{"formula": "HfTi2GeO8", "sg": "Cm", "case": "Zr substituting for Ti (5-fold site), 1 in 6", "xc": "DD-r2SCANH", "calculated largest spacing between adjacent energy levels near the Fermi level [eV]": 5.157, "calculated HOMO-LUMO gap [eV]": 5.157}
{"formula": "FrMnF3", "sg": "Pm-3m, cubic", "case": "point defect Fe_Mn, 1 out of 6", "xc": "RS-DDH", "calculated largest spacing between adjacent energy levels near the Fermi level [eV]": 5.594, "calculated HOMO-LUMO gap [eV]": 5.594, "total spin moment ms of the cell [μB]": 1, "maximum site-projected spin moment [μB]": 4.515}
{"formula": "corundum-type gallium oxide", "case": "point defect P_O, 1 out of 24", "xc": "HSE06", "calculated largest spacing between adjacent energy levels near the Fermi level [eV]": 1.711, "calculated HOMO-LUMO gap [eV]": 1.711, "total spin moment ms of the cell [μB]": 1, "maximum site-projected spin moment [μB]": 0.379, "experiment": "undoped Ga2O3 (α, corundum, R-3c): band gap = 5.1 eV"}
{"formula": "molybdenum trioxide-II", "xc": "rMS-RPBEl", "calculated largest spacing between adjacent energy levels near the Fermi level [eV]": 2.195, "calculated HOMO-LUMO gap [eV]": 2.195, "experiment": "MoO3 (Pnma): optical gap = 3.1 eV (commercial sample, approximate, optical absorption edge)"}
{"formula": "ordered AlP0.25As0.75", "sg": "I-42m, tetragonal", "case": "point defect Sb_P, 1 out of 5", "xc": "PBEsol+D3(BJ)", "calculated largest spacing between adjacent energy levels near the Fermi level [eV]": 1.221, "calculated HOMO-LUMO gap [eV]": 1.221}
{"formula": "MgVI4", "sg": "R-3m, rhombohedral", "case": "point defect Ba_Mg, 1 out of 4", "xc": "DSH", "calculated largest spacing between adjacent energy levels near the Fermi level [eV]": 4.879, "calculated HOMO-LUMO gap [eV]": 4.879, "total spin moment ms of the cell [μB]": 12, "maximum site-projected spin moment [μB]": 2.877}
{"formula": "Cd4Zn3S7", "sg": "Imm2", "case": "P substituting for S (site 4 of 7), 1 in 14", "xc": "AM05", "calculated largest spacing between adjacent energy levels near the Fermi level [eV]": 1.159, "calculated HOMO-LUMO gap [eV]": 0.000}
{"formula": "VPt2SSe5", "case": "sheet", "xc": "HSE06", "calculated largest spacing between adjacent energy levels near the Fermi level [eV]": 1.132, "calculated HOMO-LUMO gap [eV]": 1.132, "maximum site-projected spin moment [μB]": 1.226}
{"formula": "CsAgS3", "sg": "C2/c", "case": "Sb substituting for S (6-fold site), 1 in 24", "xc": "HSE06", "calculated largest spacing between adjacent energy levels near the Fermi level [eV]": 1.340, "calculated HOMO-LUMO gap [eV]": 1.340, "total spin moment ms of the cell [μB]": 1, "maximum site-projected spin moment [μB]": 0.244}
{"formula": "zinc-blende gallium phosphide", "case": "point defect Bi_P, 1 out of 16", "xc": "HSE06", "calculated largest spacing between adjacent energy levels near the Fermi level [eV]": 1.821, "calculated HOMO-LUMO gap [eV]": 1.821, "experiment": "undoped GaP (cubic, F-43m): band gap = 2.26 eV (300 K)"}
{"formula": "YSc4InN6", "sg": "P3m1, trigonal", "xc": "MVS", "calculated largest spacing between adjacent energy levels near the Fermi level [eV]": 0.873, "calculated HOMO-LUMO gap [eV]": 0.873}
{"formula": "GaAl5PAs5", "sg": "Pmm2, orthorhombic", "xc": "r2SCAN", "calculated largest spacing between adjacent energy levels near the Fermi level [eV]": 1.744, "calculated HOMO-LUMO gap [eV]": 1.744}
{"formula": "AgCuHgGeS4", "sg": "I-4, tetragonal", "case": "point defect Zn_Cu, 1 out of 4", "xc": "r2SCAN", "calculated largest spacing between adjacent energy levels near the Fermi level [eV]": 0.205, "calculated HOMO-LUMO gap [eV]": 0.000}
{"formula": "Li2PdTeO6", "sg": "R3, rhombohedral", "case": "point defect Sb_Te, 1 out of 4", "xc": "DD-r2SCANH", "calculated largest spacing between adjacent energy levels near the Fermi level [eV]": 3.050, "calculated HOMO-LUMO gap [eV]": 0.752, "total spin moment ms of the cell [μB]": 1, "maximum site-projected spin moment [μB]": 0.175}
{"formula": "In5Ga3P3As5", "sg": "Pmm2, orthorhombic", "case": "neutral point defect As_In (next to 2 As and 2 P), supercell size: 32 atoms", "xc": "B3LYP", "calculated largest spacing between adjacent energy levels near the Fermi level [eV]": 0.577, "calculated HOMO-LUMO gap [eV]": 0.577}
{"formula": "potassium tantalate", "sg": "Cmmm, orthorhombic", "xc": "LDA", "calculated largest spacing between adjacent energy levels near the Fermi level [eV]": 2.119, "calculated HOMO-LUMO gap [eV]": 2.119, "experiment": "KTaO3 (Pm-3m): band gap = 3.5 eV (powder, diffuse reflectance)"}